Simulation summary

PbZn3Se2Te2 (#8) | r2SCAN | lowest zone-center optical phonon frequency (negative if imaginary) 27.44 cm-1
NaSrCO3F (#187) | r2SCAN | D_calc 2.920 g/cc | average nearest-neighbor distance ⟨dNN⟩ 1.809 Å | lattice constant a 5.196 Å | lattice parameter c 4.613 Å | mean distance between the sodium site and the 9 closest atoms 2.911 Å
VWS3Se (#156) | HSE06+D3(BJ) | lowest zone-center optical phonon frequency (negative if imaginary) 35.87 cm-1
CaGeO3 perovskite (Pnma), +1% uniaxial strain along [001], other dimensions held | r2SCAN (remark: without LO-TO splitting) | top zone-centre optical mode 782 cm-1
Sc2MgZn (#123) | PET-MAD-S 1.6 (machine-learned potential) | V/N 20.8 Å3/atom
trirutile ZnTa2O6, -1.5% uniaxial strain along [001] | HSE06 | theoretical E_gap 4.51 eV [measured: unstrained ZnTa2O6 (Pbcn): band gap 4.36 eV]
YAlO3 (Imma), -1% uniaxial strain along [100] | SCAN+rVV10 | theoretical E_gap 4.94 eV
Ba2Nb2O7 (#12) | r2SCANh | theoretical E_gap 5.58 eV
Nb3Al (#123) | HSE06 | V/N 17.3 Å3/atom
IrAg7 (#225) | HSE06 | heat of formation 0.20 eV atom⁻¹
SrCaTi2O6 (#26) | r2SCAN+rVV10 | heat of formation -3.51 eV atom⁻¹
Tl2SrPbBr6 (#146) | LDA | V/N 35.5 Å3/atom
Ti2TaZn (#123) | PBEsol+DMFT | maximum dynamically screened moment of a d shell in the paramagnetic state 0.199 Bohr magnetons | largest instantaneous d-shell magnetic moment 1.671 Bohr magnetons | mass enhancement factor 1.133
RuAu3 (Cmmm) | PBEsol | bulk modulus B 207 GPa
LiHg2GaTe4 (#121) | r2SCAN | orientationally averaged effective hole mass (harmonic average) 0.193 m_e
trigonal Se | PBEsol+D3(BJ) (remark: doubtful: it relaxed to a cell whose proportions differ from the given one's by over 8%) | V/N 22.3 Å3/atom [measured: volume 26.10 Å³/atom (diffraction)]
hafnon (HfSiO4), -3% uniaxial strain along [110] | PBEsol (remark: without LO-TO splitting) | top zone-centre optical mode 1015 cm-1 [measured: unstrained HfSiO4 (I41/amd): highest zone-centre phonon 1018 cm⁻¹ (Raman spectroscopy)]
C2INO (#2) | LDA | heat of formation 0.05 eV atom⁻¹
Sn6As5P (Cm) | SCAN+rVV10 | theoretical E_gap 0.16 eV
Mg3HgTe4 (#215) | PBEsol | theoretical lowest direct band-gap energy E_dir 1.166 eV
half-Heusler NbRuSb (#216) | RPA@r2SCAN | heat of formation -0.49 eV atom⁻¹
CaNiCu4 (#187) | HSE06 | theoretical E_gap 0.00 eV
YInSi2O7 (#5) | r2SCAN | D_calc 4.498 g/cc | average nearest-neighbor distance ⟨dNN⟩ 1.730 Å | lattice constant a 6.776 Å | unit-cell parameter b 8.781 Å | lattice parameter c 4.711 Å | ∠(a, c) of the conventional cell 101.6 °
Rb2TlKH4 (Cmmm) | PBEsol | lowest zone-center optical phonon frequency (negative if imaginary) -257.5 cm-1 | average electronic part of the relative permittivity 4.403 | static refractive index n(0) averaged over directions 2.098